* Co2Ni2GeSi3 in Pm, -3% biaxial strain in the (001) plane: PBE volume 12.0 Å³ per atom
* As4SeO in Pc, No. 7, external pressure of 1 GPa: rev-vdW-DF2 volume 19.8 Å³ per atom
* Sr2HfRuO6 in I4/m: SCAN volume 12.8 Å³ per atom
* CdCr3Ni8O16 in P-4m2, No. 115: PBE+U volume 10.8 Å³ per atom
* CoZnOS in P3m1, No. 156: CHGNet 0.3.0 (machine-learned potential) volume 15.8 Å³ per atom
* marcasite FeTe2 in Pnnm, No. 58: PBE volume 21.4 Å³ per atom [lab value: volume = 21.44 Å³/atom (diffraction)]
* ScGe2SbTe5 in P3m1, No. 156: rev-vdW-DF2 volume 29.2 Å³ per atom
* WReS2Se2 in P3m1, No. 156: optB88-vdW volume 19.8 Å³ per atom